First-principles data

Zn2STe (space group P-4m2), +3.6% biaxial strain in the (001) plane | PBEsol on HSE06 bands+SOC | electron mobility (directional average, 300 K) 504.1 cm²/Vs | 300 K electron mobility averaged within the strain plane 481.9 cm²/Vs | out-of-plane component of the electron mobility μ_n under in-plane strain (300 K) 548.5 cm²/Vs | directionally averaged hole mobility at room temperature 104.8 cm²/Vs | average hole drift mobility in the plane of strain at room temperature 124.4 cm²/Vs | mobility of holes along the normal to the strained plane at room temperature 65.60 cm²/Vs
NbGa3 (space group I4/mmm) | PBEsol | DOS near E_F (about ±0.2 eV) 0.160 states/eV per atom | average Fermi velocity 3.505 10⁵ m/s | ħω_p (directional average) 2.308 eV | basal-plane Drude plasma energy ħω_p 2.223 eV | c-axis Drude plasma frequency 2.468 eV | orientation-averaged ρλ product 44.62 10⁻¹⁶ Ω m²
tetragonal intermetallic NiRhAl2 (space group No. 123) | PBEsol | average volume per atom 12.6 A^3/atom
cubic gold sulfide Au2S (space group No. 224), 4 GPa | PBEsol (remark: without LO-TO splitting) | highest-frequency Γ mode without LO–TO splitting 438 1/cm
zinc-blende AlP (space group F-43m) | GW (G0W0@PBE) | calculated E_g (direct) 4.204 eV; vs experiment: smallest direct gap = 3.6 eV (cubic, 4.2 K, at Γ point)
trigonal platinum germanide Pt2Ge3 (space group No. 164) | PBEsol | DOS near E_F (about ±0.2 eV) 0.480 states/eV per atom
3R-CuLaO2 | vdW-DF-cx | average volume per atom 18.1 A^3/atom; vs experiment: volume = 18.10 Å³/atom (diffraction)
rhombohedral HfSiC2 (space group No. 160), same cell size and shape as TiSiC2 | PBE | m_h* (harmonic average over directions) 1.052 m₀
tetragonal beryllium zinc sulfide BeZnS2 (space group No. 115) | PBEsol | m_h* (harmonic average over directions) 0.432 m₀ | polycrystalline shear modulus in the Voigt-Reuss-Hill approximation 46.62 GPa | VRH Young's modulus 118.9 GPa | elastic stiffness coefficient c11 157.4 GPa | elastic stiffness coefficient c12 36.20 GPa
rhombohedral RbS3Cl (space group No. 160) | r2SCAN | calculated electronic band gap 1.82 eV
Li3Sb (space group Fm-3m) | PBEsol (remark: without LO-TO splitting) | highest-frequency Γ mode without LO–TO splitting 341 1/cm
trigonal GaAl2P2As (space group No. 156) | PBEsol | m_h* (harmonic average over directions) 0.270 m₀
WC-type VN | PBEsol | Debye temperature from elastic constants 1069 K; vs experiment: VN (Fm-3m): Debye temperature = 420 K (calorimetric)
tetragonal Li2HCl (space group No. 123) | r2SCAN+rVV10 (remark: doubtful: it includes the strain energy of another functional's geometry) | ΔE_mix vs. Fm-3m LiCl and Fm-3m LiH 127.3 meV per atom
cubic calcium lead selenide CaPb3Se4 (space group No. 221) | PBEsol | bulk elastic modulus 54 GPa
trigonal intermetallic Ti2PtAl (space group No. 156), same cell size and shape as Ti2CuAl | r2SCAN+SOC | DOS near E_F (about ±0.2 eV) 0.667 states/eV per atom